Within DFT (r2SCAN), Sr11CaGdBi11Cu12S36 (Pm) is found to have a calculated bandgap of 1.5 eV.
Within DFT (r2SCAN), the (01-12) surface of Hf2W3Re (R-3m) is found to have an E_surf of 3.5 J m⁻².
Within r²SCAN+rVV10, Ge1 Te1 Zr1 (#129) is found to have a volume per atom of 22 Å³/atom. In the lab, it shows a volume of 21.42 Å³/atom (diffraction).
As2 S1 Sc5 (0 1 1) (#62) was studied in DFT (r2SCAN), where its E_surf equals 1.0 J m⁻².
Within DFT (r2SCAN), Al1 Ti3 (#139) is found to have a shear modulus μ of 66 GPa and an elastic modulus (E) of 165 GPa. When Al1 Ti3 (P63/mmc) is measured, the shear modulus is 59 GPa and the Young's modulus is 145 GPa (polycrystal, 298 K, stoichiometric binary).
C4 Nb5 (#87) was studied in DFT (r2SCAN), where its total magnetic moment per atom equals 0.0 μB/atom.
Within DFT (r2SCAN), Co2 N3 W1 (3 1 0) (#36) is found to have an E_surf of 1.3 J m⁻².
Within DFT (r2SCAN), Ag1 O6 Ta1 Te1 (#13) is found to have a volume per atom of 14 Å³/atom.
ordered MgSe₀.₂S₀.₈ (#166) was studied in r²SCAN+rVV10, where its ΔEf equals -1.6 eV per atom.
Within DFT (r2SCAN), Mn1 Ni2 (#71) is found to have a largest site-resolved magnetic moment of 3.50 Bohr magnetons, a saturation magnetization of 0.00 T and an abs((N_↑ − N_↓)/(N_↑ + N_↓)) at EF of 0.00 %.
Within DFT (r2SCAN), N1 Si1 (#36) is found to have a crystal density of 2.78 g cm⁻³ and an atomization energy per atom of 5.71 eV per atom. Experimentally, N1 Si1 (phase not stated) has a density of 3.17 g/cm³ (silicocyanogen, (Si2N2)x).
Within DFT (r2SCAN), the (100) surface of V (Im-3m) is found to have an E_surf of 2.6 J m⁻². Experiment gives V (bcc, Im-3m) a mean surface energy of 2.5 J/m².
Ba1 N3 Pa3 Te1 (#129) was studied in DFT (r2SCAN), where its shear modulus μ equals 23 GPa and its elastic modulus (E) equals 63 GPa.
Hf4Zr3TiO16 (P1) was studied in DFT (r2SCAN), where its ΔEf equals -3.7 eV per atom.
zinc-blende ZnS (F-43m) was studied in DD-r²SCANH with spin-orbit coupling, where its DD-r²SCANH Eg(min. direct) − Eg(fundamental) equals 0.00 eV.
B5 Ga18 Gd1 N24 (#1) was studied in DFT (r2SCAN), where its volume per atom equals 11 Å³/atom.
Within DFT (r2SCAN), Hf1 N12 Y10 (#107) is found to have a crystal density of 6.32 g cm⁻³, a signed distance to the hull of all other phases (positive above) of 70 meV/atom, an atomization energy per atom of 6.39 eV per atom and a density of states at the Fermi level of 0.08 per eV per atom.
Cu1 Ga2 O12 Se4 (#14) was studied in r²SCAN+U+rVV10, where its E_exf equals 20.1 meV/Å² and its E_exf (no vdW term) equals 6 meV/Å².
Within DFT (r2SCAN), hollandite TiO₂ (#87) is found to have a weighted surface energy of the Wulff shape of 0.54 J m⁻², a Wulff area ratio A_{hkl}/A_total for the dominant form of 70 %, a Wulff shape flatness of 1, an elongation of the crystal's equilibrium form of 1.98, a sphericity of the Wulff shape of 0.83 and an energy of formation for a particle 5 nanometres in size of -3.199 eV per atom. Measurements on TiO2 (rutile, P42/mnm) find a mean surface energy of 2.2 J/m² (calorimetry).
Within DFT (r2SCAN), Co16 Fe7 Li1 P1 Sn7 (#160) is found to have a largest site-resolved magnetic moment of 3.21 Bohr magnetons, a saturation magnetization of 1.24 T, an abs((N_↑ − N_↓)/(N_↑ + N_↓)) at EF of 100 % and an E(lowest non-FM order) − E(FM) of 18 meV per magnetic atom.
Fe7 O16 Si4 Zn1 (#8) was studied in r²SCAN+U, where its crystal density equals 4.44 g cm⁻³ and its signed distance to the hull of all other phases (positive above) equals 7 meV/atom.
Ga1 Se1 Si1 (#166) was studied in hybrid DFT (HSE06), where its calculated direct gap Eg^dir equals 1.56 eV.
Within hybrid DFT (HSE06), Cu2HgSnTeSe3 (Cm) is found to have a calculated direct gap Eg^dir of 0.29 eV and a calculated band gap with SOC of 0.19 eV.
O5 Ta1 V1 (#85) was studied in r²SCAN+U+rVV10, where its calculated bandgap equals 2.4 eV.